Simulation summary

When a Ta-for-Zr substitution (Ta_Zr) in ordered Hf0.5Zr0.5O2 (Pmmn, no. 59) (1 of 8 replaced) is calculated with DFT (PBEsol), the lattice constant a is 3.573 Å, the lattice constant b is 3.574 Å, the lattice constant c is 10.32 Å, the mean distance from the doped site to its 4 nearest neighbours is 2.007 Å and the change in volume per atom is -0.330 %.

When Ga4P2AsSb (R3m) is calculated with DFT (PBE), the lattice constant a is 4.061 Å, the lattice constant c is 39.89 Å, the density is 4.699 g/cm³, the mean distance to the nearest neighbour is 2.438 Å and the shortest distance between two atoms is 2.373 Å.

When Co3Fe (P4/mmm, no. 123) is calculated with r2SCAN meta-GGA, the lattice constant a is 2.471 Å and the lattice constant c is 7.261 Å.

When InGaNAs (P3m1) is calculated with DFT (PBE), the lattice constant a is 3.713 Å and the lattice constant c is 6.616 Å.

We ran DFT (PBEsol) on ordered CdS0.5Se0.5 (P3m1, no. 156) and found that its lattice constant a is 4.215 Å, its lattice constant c is 6.884 Å, its density is 5.265 g/cm³, its mean distance to the nearest neighbour is 2.555 Å and its shortest distance between two atoms is 2.527 Å.

We ran DFT (PBEsol) on Ga2In2P3As (Pmm2, no. 25) and found that its lattice constant a is 4.020 Å, its lattice constant b is 8.068 Å and its lattice constant c is 5.741 Å.

When a Br-for-B substitution (Br_B) in manganese aluminum boride MAB phase (Cmmm, no. 65) (1 of 10 replaced) is calculated with DFT (PBE), the lattice constant a is 2.912 Å, the lattice constant b is 12.44 Å, the lattice constant c is 2.836 Å, the mean distance from the doped site to its 2 nearest neighbours is 2.213 Å and the change in volume per atom is 13.41 %.

We ran DFT (PBE) on Al3Pt (Pm-3m, no. 221) and found that its lattice constant a is 3.930 Å, its density is 7.551 g/cm³, its mean distance to the nearest neighbour is 2.779 Å and its mean distance from Pt to its 12 nearest neighbours is 2.779 Å.

In the lab, TiAs (P63/mmc) shows a = 3.64, c = 12.06 Å (powder). When TiAs (titanium arsenide) (P6_3/mmc, no. 194) is calculated with DFT (PBEsol), the lattice constant a is 3.598 Å, the lattice constant c is 11.97 Å, the density is 6.080 g/cm³, the mean distance to the nearest neighbour is 2.533 Å and the shortest distance between two atoms is 2.505 Å.

We ran DFT (PBEsol) on an I-for-S substitution (I_S) in MgCo2S4 (magnesium cobalt sulfide) (Fd-3m, no. 227) (1 of 16 replaced) and found that its lattice constant a is 9.710 Å, its mean distance from the doped site to its 4 nearest neighbours is 2.724 Å and its change in volume per atom is 1.433 %.

We ran r2SCAN meta-GGA on a Pt-for-Au substitution (Pt_Au) in aurostibite (gold diantimonide) (1 of 8 replaced) and found that its lattice constant a is 6.708 Å, its mean distance from the doped site to its 6 nearest neighbours is 2.715 Å and its change in volume per atom is -1.261 %.

When an ultrathin sheet of GaIn2Se3 is calculated with DFT (PBE), the lattice constant a is 3.980 Å, the lattice constant b is 20.71 Å, the mean distance to the nearest neighbour is 2.599 Å, the height between the outermost atoms is 5.374 Å and the mean distance from Se to its 3 nearest neighbours is 2.620 Å.

When Ni substituting for Li (site 3 of 3) in Li7TaO6 (R3) (14.3% Ni) is calculated with DFT-LDA, the lattice constant a is 5.487 Å, the lattice constant c is 14.45 Å, the mean distance from the doped site to its 3 nearest neighbours is 2.087 Å and the change in volume per atom is 2.339 %.

When Se substituting for As (next to 2 Ga and 2 In) in In2Ga3PAs4 (I-4m2) (12.5% Se) is calculated with DFT (PBEsol), the lattice constant a is 4.115 Å, the lattice constant c is 29.19 Å, the mean distance from the doped site to its 4 nearest neighbours is 2.637 Å and the change in volume per atom is 1.785 %.

When a Ge-for-Sb substitution (Ge_Sb) (site 5 of 5) in BiSb5Te6 (P3m1, no. 156) (with 6.67% germanium) is calculated with PBE+D3(BJ), the lattice constant a is 4.287 Å, the lattice constant c is 23.44 Å, the mean distance from the doped site to its 3 nearest neighbours is 2.777 Å and the change in volume per atom is -0.941 %.

We ran DFT (PBEsol) on an Ag-for-Cu substitution (Ag_Cu) in AlCuCo (F-43m, no. 216) (1 of 8 replaced) and found that its lattice constant a is 5.515 Å, its mean distance from the doped site to its 8 nearest neighbours is 2.520 Å and its change in volume per atom is 2.509 %.

We ran DFT (PBEsol) on SnSiGe2 (Pmm2) and found that its lattice constant a is 4.108 Å, its lattice constant b is 4.133 Å, its lattice constant c is 5.859 Å, its density is 4.876 g/cm³, its mean distance to the nearest neighbour is 2.491 Å and its mean distance from Sn to its 4 nearest neighbours is 2.589 Å.

We ran r2SCAN meta-GGA on AlZr2HfC4 (Pmmm, no. 47) and found that its lattice constant a is 3.274 Å, its lattice constant b is 4.612 Å and its lattice constant c is 6.508 Å.

We ran DFT (PBEsol) on SnSi3 (P3m1) and found that its lattice constant a is 4.015 Å, its lattice constant c is 6.671 Å, its density is 3.619 g/cm³, its mean distance to the nearest neighbour is 2.418 Å and its mean distance from Sn to its 4 nearest neighbours is 2.542 Å.

When WMoB4 (R3m) is calculated with DFT-LDA, the lattice constant a is 2.978 Å and the lattice constant c is 20.71 Å.

In the lab, CdCl2 (R-3m) shows a = 3.85, c = 17.46 Å (CdCl2 type) and a density of 4.047 g/cm³ (298 K, specific gravity). When CdCl2 (cadmium chloride) (R-3m, no. 166) is calculated with PBE+D3(BJ), the lattice constant a is 3.856 Å, the lattice constant c is 17.57 Å, the density is 4.034 g/cm³, the mean distance to the nearest neighbour is 2.652 Å and the mean distance from Cl to its 3 nearest neighbours is 2.652 Å.

We ran r2SCAN meta-GGA on a Mo-for-Ti substitution (Mo_Ti) in AlNbTiC (P-3m1, no. 164) (1 of 8 replaced) and found that its lattice constant a is 3.075 Å, its lattice constant c is 13.80 Å, its mean distance from the doped site to its 3 nearest neighbours is 2.116 Å and its change in volume per atom is -0.631 %.

We ran DFT (PBEsol) on ordered Ga0.2Al0.8P (R3m, no. 160) and found that its lattice constant a is 3.865 Å, its lattice constant c is 47.31 Å, its density is 2.707 g/cm³, its mean distance to the nearest neighbour is 2.365 Å and its shortest distance between two atoms is 2.359 Å.

We ran DFT (PBEsol) on Sc substituting for Zr in Hf3Zr2C5 (R-3m) (16.7% Sc) and found that its lattice constant a is 3.272 Å, its lattice constant c is 40.10 Å, its mean distance from the doped site to its 6 nearest neighbours is 2.336 Å and its change in volume per atom is -0.246 %.